crystal	symmetry	case	theory	calculated energy band gap [eV]	expt.
La3Ir intermetallic	-	slab cut parallel to the (100) plane, about 11 Å thick	HSE12s	0.00	-
silver gallium telluride(010) surface	P21/c	8.2 Å film	HSE06 hybrid DFT	2.01	bulk AgGaTe2 (I-42d): band gap = 1.36 eV
potassium gold iodide K5AuI4	I4/mmm	(110) surface plane, 13.9 Å film	HSE06 hybrid DFT	3.68	-
Zr3TaSe7Te	Cm	sheet, 1 layer	HSE06+D3(BJ)	0.00	-
niobium sulfide Nb5S4	I4/m	(101) surface plane, 12.5 Å film	DFT (PBEsol)	0.00	-
Pb2O3	R-3	(11-20) surface, 11.5 Å film	DFT (PBEsol)	1.17	-
gallium(II) sulfide(001) surface	Pnnm	10.9 Å film	HSE06 hybrid DFT	2.08	bulk GaS (P63/mmc): band gap = 2.4 eV (approximate)
TiCu2Ga intermetallic	Fm-3m	(110) surface plane, 6.3 Å film	HSE06 hybrid DFT	0.00	-